DFT results

macedonite (PbTiO3)
functional: PET-MAD-S 1.6 (machine-learned potential)
average volume per atom: 13.1 Å3/atom
lab value: volume 12.67 Å³/atom (158 K, diffraction)

brannerite-type ZnV2O6
functional: PBEsol
average volume per atom: 10.9 Å3/atom
lab value: ZnV2O6 (C2): volume 11.07 Å³/atom (diffraction)

trigonal Al3As2Sb in P3m1
functional: SevenNet-0+D3(BJ) (machine-learned potential)
average volume per atom: 24.7 Å3/atom

spinel LiTi2O4, (001) biaxial strain, ε = +1.5%
functional: PBE
average volume per atom: 10.9 Å3/atom
lab value: unstrained LiTi2O4 (Fd-3m): volume 10.55 Å³/atom (diffraction)

monoclinic ZrTi3Si4 in Pm
functional: MACE-MPA-0 (machine-learned potential)
average volume per atom: 15.6 Å3/atom

InN
functional: r2SCAN
average volume per atom: 15.6 Å3/atom
lab value: volume 15.39 Å³/atom (diffraction)

cubic GeTiO3 in Pm-3m
functional: SCAN
average volume per atom: 11.5 Å3/atom

tetragonal Hf4Zr3C3N4 in I4mm, -2% [100] uniaxial strain
functional: PBE
average volume per atom: 12.1 Å3/atom